1. Sn5GeSi2 (space group Cm): vdW-DF-C09 enthalpy of formation 0.10 eV atom⁻¹
2. cubic lithium sulphide, (110) slab, film 10.1 angstroms in thickness: DFT (PBEsol) electron affinity (EA) 2.04 eV
3. HgMg3S2Se2 (space group P3m1), (11-20) surface, 10.4 Å film: DFT-LDA electron affinity (EA) 4.39 eV
4. CdSnSb2 (space group R3m): DFT (PBE) unit-cell edge length a 4.703 Å, lattice constant c 22.76 Å, density 5.425 g/cm^3, mean nearest-neighbour distance 2.837 Å, closest atom–atom distance 2.784 Å
5. B1 rubidium fluoride, (001) slab, film 11.5 angstroms in thickness: SevenNet-0 (machine-learned potential) specific surface energy 0.15 J/m2
6. 2H-silicon carbide, N-for-C substitution (N_{C}), +1.5% (0001) epitaxial strain, dopant fraction 1/18: PW91 (remark: doubtful: it includes the strain energy of another functional's geometry) ΔE_sub 0.56 eV
7. ordered SnS0.5Se0.5 (space group Pmc21), two-dimensional structure, 3L: DFT-LDA (remark: doubtful) E_vac − E_VBM 4.44 eV
8. In3P2As (space group I4/mmm), (100) slab, film 3.9 angstroms in thickness: r2SCAN meta-GGA mean nearest-neighbour distance 2.557 Å, film thickness measured between the outermost atomic centers 2.630 Å, closest atom–atom distance 2.525 Å
9. ordered Ge0.75Si0.25 (space group P3m1), Al-for-Ge substitution (Al_{Ge}) (site 6 of 9), 1 of 27 replaced: SevenNet-0 (machine-learned potential) ΔE_sub 0.24 eV
10. TiGe2O6 (space group C2), (001) slab, film 11.6 angstroms in thickness: HSE06 hybrid DFT electron affinity (EA) 4.21 eV
11. ordered Sc0.6Al0.4N (space group I4/mmm): r2SCAN meta-GGA unit-cell edge length a 3.087 Å, lattice constant c 21.61 Å, density 4.174 g/cm^3, mean nearest-neighbour distance 2.107 Å, Al–neighbour distance averaged over the 6 closest atoms 2.157 Å
12. ordered AlP0.5As0.5 (space group R3m): DFT (PBE) V/N 22.2 Å3/atom
13. silver difluoride (AgF2) (space group P21/c), two-dimensional structure, 1 monolayer: PBE+D3(BJ) cleaving energy 0.53 J/m2
14. MgZn2O3 (space group P3m1): rSCAN theoretical maximum bandgap in the neighbourhood of the Fermi energy 1.626 eV, theoretical E_gap (HOMO-LUMO) 1.626 eV [lab value: MgZn2O3 (alloy, P63mc): band gap 3.99 eV (film, optical transmission)]
15. IrPtSi2 (space group Pmn21), Ru-for-Ir substitution (Ru_{Ir}), with 25% ruthenium: revTPSS (remark: doubtful: the average over energy may be far from the value at the Fermi level itself, and can even change the other way) electronic DOS in a window of about ±0.4 eV centered on the Fermi energy 0.182 states/eV per atom
16. zinc-blende tin carbide: DFT (PBEsol) V/N 15.9 Å3/atom